## Bi₄Te₃S₃ (No. 31), +1.5% shear, axes [010] and [100]
r2SCAN+D3(BJ) results
remark: without LO-TO splitting
highest zone-center phonon frequency: 279 cm⁻¹

## In₃AlN₂PAs (No. 1), -3% [001] uniaxial strain, lateral dimensions fixed
HSE results
mean distance to the nearest neighbour: 2.120 Å
shortest distance from In to its first shell of neighbours: 2.168 Å
longest distance from In to its first shell of neighbours: 2.196 Å

## CuHf3N4 (Pm-3m)
DFT-LDA results
density of states within about 0.2 eV of the Fermi level: 0.278 states/eV per atom

## CrTaSiC₃ (No. 156)
TM results
volume: 11.6 Å³ per atom

## CoAgTe4 (P2/m)
GGA-PBEsol results
density of states within about 0.4 eV of the Fermi level: 0.538 states/eV per atom
highest zone-centre vibration of the computed cell: 244.1 cm⁻¹

## NbO₂ (No. 194)
optB86b-vdW results
density of states within about 0.4 eV of the Fermi level: 0.672 states/eV per atom

## Nb₃C₂ (No. 12)
GGA-PBEsol results
calculated band gap: 0.00 eV

## Nb₂SiC (No. 194)
PBEsol+DMFT results
calculated band gap: 0.00 eV

## Mn₃Cd₂SSe₄ (No. 160), constrained to the Cd₂Zn₃SSe₄ lattice
GGA-PBEsol results
net magnetic moment: 1.48 μB per atom

## MgTe (F-43m)
DFT-LDA results
remark: without LO-TO splitting
highest zone-center phonon frequency: 245 cm⁻¹
experiment: MgTe (phase not stated): zone-centre TO phonon = 235 cm⁻¹ (300 K, Raman spectroscopy)

## Ga₂HgS₂Se₂ (No. 5), at p = 2 GPa
r²SCAN results
remark: without LO-TO splitting
highest zone-center phonon frequency: 359 cm⁻¹

## CsAu3Se2 (P-3m1)
HSE results
formation energy: -0.56 eV per atom

## ZnNiPtMg (No. 119)
HSE12 results
density of states within about 0.2 eV of the Fermi level: 0.199 states/eV per atom
mean Fermi velocity: 11.48 10⁵ m/s

## MgMnCo2 (P4/mmm), -0.75% biaxial strain in the (001) plane
GGA-PBEsol results
volume: 11.9 Å³ per atom

## Al₅PtCd (No. 123)
GGA-PBEsol results
density of states within about 0.2 eV of the Fermi level: 0.402 states/eV per atom
elastic constant C11: 126.2 GPa
elastic constant C12: 70.30 GPa
elastic constant C13: 81.30 GPa
elastic constant C33: 117.2 GPa
elastic constant C44: -7.98 GPa

## berndtite (SnS₂) (No. 164), under uniaxial strain of +0.8% in the [112̄0] direction
rev-vdW-DF2 results
calculated band gap: 1.05 eV
experiment: SnS2 (P-3m1): band gap = 2.1 eV (n-type)

## Sr2ScTaO6 (P4/mmm)
MACE-MPA-0 (machine-learned potential) results
remark: without LO-TO splitting
highest zone-center phonon frequency: 814 cm⁻¹

## PtCuPd₄Fe₂ (No. 65), at p = 12 GPa
r²SCAN results
calculated band gap: 0.00 eV

## AlCdAuTe₃ (No. 8)
GAM results
lowest optical phonon at the zone centre (negative if imaginary): 17.12 cm⁻¹

## Ti2TaAu (Ama2), on the lattice of Ti2VAu
r²SCAN results
resistivity at 300 K: 34.0 μΩ cm

## Ga₃InP₄ (No. 6), at p = 1.5 GPa
GFN1-xTB (tight binding) results
remark: without LO-TO splitting
highest zone-center phonon frequency: 364 cm⁻¹

## AuCs₂I (No. 123)
r2SCAN+D3(BJ) results
volume: 42.8 Å³ per atom

## orthorhombic AgCNS, under biaxial strain of -1% in the (001) plane
HSE results
calculated band gap: 3.52 eV
experiment: AgCNS (C2/c): band gap = 3.4 eV (powder, nanostructure, diffuse reflectance)

## Ti4Bi2Sb5As (Amm2), +2.4% biaxial strain in the (010) plane, other dimensions held
HSE results
density of states within about 0.4 eV of the Fermi level: 0.293 states/eV per atom
energy relative to the unstrained cell: 16.81 meV/atom
mean in-plane stress, positive in tension: 4.992 GPa